Computed values

C₄S₆ (space group P2₁/c, No. 14) ((010)-plane biaxial strain: -1%) was studied in HSE06+D3, where its computed Eg^dir equals 2.543 eV, its energy relative to the unstrained structure equals 0.162 meV/atom and its average in-plane stress (tensile positive) equals -0.075 GPa.

Within SCAN0, C₈H₁₂N₄ (space group P1̄, No. 2) (under uniaxial strain of +2.4% in the [001] direction, other dimensions fixed) is found to have a computed Eg^dir of 5.995 eV.

Within QSGW, PF₃ (space group Ama2, No. 40) ((100)-plane biaxial strain: +1.5%) is found to have a computed Eg^dir of 11.63 eV.

Within HSE, TlCu₃Se₂ (space group C2/m, No. 12) ((001)-plane biaxial strain: -1.5%) is found to have a computed Eg^dir of 1.038 eV, an energy relative to the unstrained structure of 1.623 meV/atom and an average in-plane stress (tensile positive) of -0.874 GPa.

Within r2SCAN0, MgBeZn2Te4 (space group P3m1) is found to have a computed Eg^dir of 3.641 eV.

Within r2SCAN0, CAuClSe (space group Cmcm, No. 63) ((010)-plane biaxial strain: -0.5%) is found to have a computed Eg^dir of 3.910 eV.

As measured, Pb2ScNbO6 (alloy, Pm-3m) has a band gap of 3.2 eV (optical absorption edge). Within WC, cubic double perovskite Pb₂ScNbO₆ is found to have a computed Eg^dir of 2.522 eV.

COTe (space group R3m, No. 160) (under uniaxial strain of +2% in the [112̄0] direction, other dimensions fixed) was studied in vdW-DF-cx, where its computed Eg^dir equals 2.997 eV.

In experiments on unstrained Ga2O3 (α (corundum), R-3c), the smallest direct gap is 5.3 eV. corundum-type Ga₂O₃ ((101̄0)-plane biaxial strain: +2.4%) was studied in r²SCAN, where its computed Eg^dir equals 3.261 eV.

Pb₄H₈N₂S₂ (space group C2/c, No. 15) was studied in M06-SX, where its computed Eg^dir equals 2.876 eV.

C₁₀H₁₆N₂O₂ (space group P1̄, No. 2) was studied in r²SCAN, where its computed Eg^dir equals 3.378 eV.

Within evGW@r2SCAN, AgCdAlTe3 (space group Cm) (+1.6% biaxial strain in the (001) plane, other dimensions held) is found to have a computed Eg^dir of 1.540 eV.

C₆H₈B₂Te₄ (space group P1̄, No. 2) (at 0.5 gigapascals) was studied in HSE06+D3, where its computed Eg^dir equals 2.195 eV.

Within PBE0@PBE, Pb₃Zn₃SeTe₅ (space group P3m1, No. 156) is found to have a computed Eg^dir of 1.757 eV.

Within HSE, MgAlInGeO₆ (space group R3, No. 146) is found to have a computed Eg^dir of 5.121 eV.

Within PBEsol+SOC, TiSnPtS₆ (space group R3, No. 146) is found to have a computed Eg^dir of 0.699 eV.

In₃Ga₄AlAs₈ (space group Pm, No. 6) was studied in TASK, where its computed Eg^dir equals 0.839 eV.

When Mg2GeO4 (spinel, Fd-3m) is measured, the optical gap is 5.1 eV (film, spectroscopic ellipsometry). Within mTASK, Mg₂GeO₄ (space group I4/mmm, No. 139) (at 16 gigapascals) is found to have a computed Eg^dir of 6.759 eV.

Within HSE06+D3(BJ), C₁₂H₈AgN₅O₃ (space group C2, No. 5) (at 4 gigapascals) is found to have a computed Eg^dir of 2.958 eV.

LaInS2 (space group R-3m) was studied in LDA, where its computed Eg^dir equals 1.584 eV.

ZnCd₄S₄Se (space group P1, No. 1) was studied in AM05, where its computed Eg^dir equals 1.065 eV.

Within HSE, CdBe₂HgSe₄ (space group I4̄2m, No. 121) is found to have a computed Eg^dir of 1.986 eV and a hole conductivity effective mass (directional harmonic mean) of 0.299 m₀.

Within HSE, SrPbH₂O₂ClBr (space group P3m1, No. 156) (+1.6% [112̄0] uniaxial strain) is found to have a computed Eg^dir of 4.801 eV, a hole conductivity effective mass (directional harmonic mean) of 1.754 m₀, an energy relative to the unstrained structure of 0.601 meV/atom and a uniaxial normal stress (compression negative) of 0.676 GPa.

MgCd4STe4 (space group I-4m2) (on the lattice of MgHg4STe4) was studied in GGA-PBEsol, where its computed Eg^dir equals 0.846 eV.

Within HSE, MgGeAs₂ (space group I4̄2d, No. 122) is found to have a computed Eg^dir of 1.492 eV.

HfTeHI (space group R3m) was studied in HSE06+D3, where its computed Eg^dir equals 2.670 eV and its hole conductivity effective mass (directional harmonic mean) equals 0.560 m₀.

Within HSE06+D3(BJ), ordered GaSe₀.₇₅S₀.₂₅ (space group P6₃mc, No. 186) (-1.2% [11̄00] uniaxial strain) is found to have a computed Eg^dir of 2.104 eV.

Lu2Bi4O9 (space group C2) (on the lattice of La2Bi4O9) was studied in HSE, where its computed Eg^dir equals 2.646 eV.

Mg2CdSn3O6 (space group Cm) was studied in HSE, where its computed Eg^dir equals 2.581 eV and its hole conductivity effective mass (directional harmonic mean) equals 0.822 m₀.

Sr2Sc2O5 (space group P4/mmm) (-1% uniaxial strain along [100]) was studied in HSE, where its computed Eg^dir equals 3.502 eV, its energy relative to the unstrained structure equals 0.046 meV/atom and its uniaxial normal stress (compression negative) equals -0.096 GPa.

Within GW (G₀W₀@PBE), ordered Al₀.₅Ga₀.₅N (space group P3m1, No. 156) is found to have a computed Eg^dir of 4.122 eV.

C₃₄H₄₂N₆NiS₄ (space group P1̄, No. 2) (at 1 gigapascals) was studied in r2SCANh, where its computed Eg^dir equals 1.213 eV.